Calculated properties

formula & symmetry & case & theory & remark & result & experiment \\
\hline
HfSSe & - & 2D sheet, biaxial in-plane strain ε = -0.5% & PBEsol & - & VBM depth below vacuum 5.6 eV & - \\
Nb4W2Co7 & R-3m & - & PBE & - & cell parameter a 4.829 Å; lattice parameter c 25.95 Å & - \\
BaSi & Cmcm & at 0.5 GPa & PBE & - & maximum distance from Ba to its first-shell neighbors 4.200 Å; ΔV/V -1.477 % & - \\
PbCu$_{2}$O$_{2}$ & C2/c & +1.12% [001]/[010] shear strain & PW91 & doubtful & hole eff. mass (directional harmonic avg.) 1.504 m0 & - \\
Cd$_{4}$SSe$_{2}$Te & P3m1 & - & r2SCAN & - & effective mass of electrons 0.10 m0 & - \\
B31 NiSi & - & - & PBEsol & - & atomic volume 12 A^3/atom & volume 12.15 Å³/atom (diffraction) \\
GaInO$_{3}$ & Cm & -1.5% axial strain in the [010] direction & PBEsol & - & atomic volume 12 A^3/atom & unstrained GaInO3 (P63/mmc): volume 11.42 Å³/atom (diffraction) \\
Ti$_{2}$SrBaO$_{6}$ & P4/mmm & - & PBEsol0 & - & theoretical smallest direct gap 3.895 eV & Ti2SrBaO6 (alloy, Pm-3m): smallest direct gap 3.96 eV (film, optical transmittance) \\
TiNi2Ag & Fm-3m & - & PBEsol & - & atomic volume 13 A^3/atom & - \\
WMoN2 & Pmm2 & - & r2SCAN & doubtful: the average over energy may be far from the value at the Fermi level itself, and can even change the other way & electronic density of states near the Fermi level (within about 0.2 eV) 0.510 states/eV per atom & - \\
Mo$_{4}$Cr$_{2}$NbHf & P4/mmm & +2% axial strain in the [001] direction & r2SCAN & - & cell parameter a 4.399 Å; lattice parameter c 6.390 Å; ρ 10.19 g/cm3; average distance from each atom to its closest neighbor 2.709 Å; shortest Nb–X distance (X in the first shell) 2.699 Å; maximum distance from Nb to its first-shell neighbors 2.699 Å & - \\
tetragonal WSi2 & I4/mmm & - & PET-MAD-S 1.6 (machine-learned potential) & without LO-TO splitting & highest phonon wavenumber at q = 0 (without LO–TO splitting) 449 cm^-1 & WSi2 (I4/mmm): highest zone-centre phonon 450 cm⁻¹ (film, Raman scattering) \\
Al$_{2}$YLaO$_{6}$ & I$\bar{4}$2m & ε$_{biax}$ = +1% in the (100) plane & PBE & - & effective mass of electrons 0.64 m0 & - \\
Ta2O5 & Cmmm & started as Cmmm & LDA & without LO-TO splitting & highest phonon wavenumber at q = 0 (without LO–TO splitting) 875 cm^-1 & - \\
GeSiS$_{4}$ & I$\bar{4}$ & +1.5% axial strain in the [001] direction & PBE+D3 & - & atomic volume 23 A^3/atom & - \\
2H-MoTe$_{2}$ & - & - & r²SCAN+rVV10 & - & atomic volume 26 A^3/atom & volume 24.96 Å³/atom (diffraction) \\